Simulation summary

Experiment gives Y3Au2 (P4/mbm) a volume of 25.38 Å³/atom (293 K, diffraction). We ran PBE on Y₃Au₂ [P4/mbm] and found that its cell volume per atom is 26 A^3/atom.
We ran PBE on PbAlB₂O₅F [Pmn2₁] and found that its cell volume per atom is 12 A^3/atom.
When YAu₃ [Pm3̄m] is calculated with PBE, the cell volume per atom is 21 A^3/atom.
In the lab, LaIr2Si2 (I4/mmm) shows a volume of 17.18 Å³/atom (diffraction). We ran PBEsol on ThCr2Si2-type LaIr₂Si₂ and found that its cell volume per atom is 17 A^3/atom.
When MgMnS₃ [Fddd] is calculated with r2SCAN+rVV10, the cell volume per atom is 19 A^3/atom.
We ran r²SCAN on Li₂BeTeBr₂ [P6₃mc] and found that its cell volume per atom is 24 A^3/atom.
When NbRhGe [Pnma] is calculated with PBE, the cell volume per atom is 16 A^3/atom.
We ran r²SCAN on SrAuP [P6₃/mmc] and found that its cell volume per atom is 23 A^3/atom.